Computed values

Na2MoO2S2 [C2/c] was studied in HSE06 (remark: doubtful: it relaxed to a cell whose proportions differ from the given one's by over 8%; without LO-TO splitting), where its top zone-centre optical mode equals 929 cm-1.

Within HSE06, MgMo2O4 [Fd-3m] (at 12 GPa) (remark: without LO-TO splitting) is found to have a top zone-centre optical mode of 826 cm-1.

Within PET-OMAD-S (machine-learned potential), rocksalt hafnium nitride ([110], [001] shear strain component = +5.4%) (remark: without LO-TO splitting) is found to have a top zone-centre optical mode of 514 cm-1.

Within PBEsol, AgBiOSe [P4/nmm] (+3% biaxial (110) strain at constant perpendicular cell length) (remark: without LO-TO splitting) is found to have a top zone-centre optical mode of 386 cm-1.

VCo2 [Immm] (on the lattice of WCo2) was studied in PBEsol (remark: without LO-TO splitting), where its top zone-centre optical mode equals 229 cm-1.

Ga2Se2Te [I41md] was studied in PBEsol (remark: without LO-TO splitting), where its top zone-centre optical mode equals 283 cm-1.

Ga5N2PAs2 [R3m] was studied in PET-OMAD-S (machine-learned potential) (remark: without LO-TO splitting), where its top zone-centre optical mode equals 605 cm-1.

Within SevenNet-0 (machine-learned potential), Hf5Co3 [P4/mmm] (remark: without LO-TO splitting) is found to have a top zone-centre optical mode of 121 cm-1.

Within r2SCAN, Ta2CoAl3 [R-3m] ([11-20] axis strained uniaxially by -0.5%) (remark: without LO-TO splitting) is found to have a top zone-centre optical mode of 562 cm-1.

Within SevenNet-l3i5 (machine-learned potential), InGa2N2As [P3m1] (+3.6% biaxial strain parallel to (10-10)) (remark: without LO-TO splitting) is found to have a top zone-centre optical mode of 477 cm-1.

Measurements on InTaO4 (P2/c) find a highest zone-centre phonon of 829 cm⁻¹ (powder, Raman scattering). Within r2SCAN, indium tantalate [Cmmm] (remark: without LO-TO splitting) is found to have a top zone-centre optical mode of 812 cm-1.

ScGaN2 [R3m] was studied in PET-OMat-S (machine-learned potential) (remark: without LO-TO splitting), where its top zone-centre optical mode equals 668 cm-1.

Within PBEsol, MgTiSe3 [R-3] (remark: without LO-TO splitting) is found to have a top zone-centre optical mode of 300 cm-1.

Within PBEsol, Ag2Zn2AlGaSe6 [P1] (remark: without LO-TO splitting) is found to have a top zone-centre optical mode of 372 cm-1.

Sr3SSe2 [P-3m1] (uniaxially strained by +1% along [1-100], zero transverse strain) was studied in r2SCAN (remark: without LO-TO splitting), where its top zone-centre optical mode equals 232 cm-1.

layered perovskite Rb2MgF4 was studied in PBEsol (remark: without LO-TO splitting), where its top zone-centre optical mode equals 412 cm-1.

Zr2PtPd [Amm2] was studied in MACE-MPA-0 (machine-learned potential) (remark: without LO-TO splitting), where its top zone-centre optical mode equals 167 cm-1.

In experiments on BaS2 (C2/c), the highest zone-centre phonon is 474 cm⁻¹ (nanostructure, Raman). Within GAM, barium disulfide [Immm] (+2.4% biaxial strain parallel to (010)) (remark: without LO-TO splitting) is found to have a top zone-centre optical mode of 534 cm-1.

Ti6Sn2O [Fm-3m] was studied in PBEsol (remark: without LO-TO splitting), where its top zone-centre optical mode equals 458 cm-1.

LaSb2B2N [I4/mmm] was studied in PET-OMAD-S (machine-learned potential) (remark: without LO-TO splitting), where its top zone-centre optical mode equals 1493 cm-1.

Within PBEsol, In4AlAs3Sb2 [R3m] (-1.5% biaxial strain parallel to (0001)) (remark: without LO-TO splitting) is found to have a top zone-centre optical mode of 309 cm-1.

Within r2SCAN, CsYO2 [R-3m] (remark: without LO-TO splitting) is found to have a top zone-centre optical mode of 466 cm-1.

In4PSb3 [R3m] was studied in r2SCAN (remark: without LO-TO splitting), where its top zone-centre optical mode equals 297 cm-1.

Within PBEsol, Fe2Pd4CuPt [Cmmm] (remark: without LO-TO splitting) is found to have a top zone-centre optical mode of 249 cm-1.